Computed values

DFT-r2SCAN run on NiRhSi (Pnma, #62), disordered solid solution finished: mean atomic volume = 12.1 A^3/atom
r2SCAN+U+rVV10 run on monoclinic MnVBr₄ (P2/m, #10) finished: mean atomic volume = 26.2 A^3/atom
DFT-r2SCAN run on HfₓZr₁₋ₓSiO₄ (x = 0.25) (I4₁/amd, #141), disordered solid solution finished: mean atomic volume = 10.9 A^3/atom
r2SCAN+rVV10 run on CuTe2Br (P21/c) finished: mean atomic volume = 28.8 A^3/atom [observed: volume 28.44 Å³/atom (diffraction)]
DFT-r2SCAN run on Y0.25Ca0.75B6 (Pm-3m), random alloy finished: mean atomic volume = 10.0 A^3/atom
r2SCAN+rVV10 run on AgCd2AlTe4 (I-42m) finished: mean atomic volume = 32.4 A^3/atom
r2SCAN+U run on MgNiO2 (I41/amd) finished: mean atomic volume = 9.2 A^3/atom
DFT-r2SCAN run on orthorhombic BiZn₂O₂(PO₄) (Pnma, #62) finished: mean atomic volume = 12.3 A^3/atom
DFT-r2SCAN run on FeₓSn₁₋ₓPt₃ (x = 0.75) (Pm3̄m, #221), disordered solid solution finished: mean atomic volume = 15.1 A^3/atom
DFT-r2SCAN run on Zr0.938Mn0.062O2 (P21/c), random alloy finished: mean atomic volume = 11.7 A^3/atom
DFT-r2SCAN run on BaSi4O9 (P-6c2) finished: mean atomic volume = 12.3 A^3/atom
DFT-r2SCAN run on monoclinic Y₂Si₂O₇ (P2₁/m, #11) finished: mean atomic volume = 12.8 A^3/atom [observed: volume 12.79 Å³/atom (diffraction)]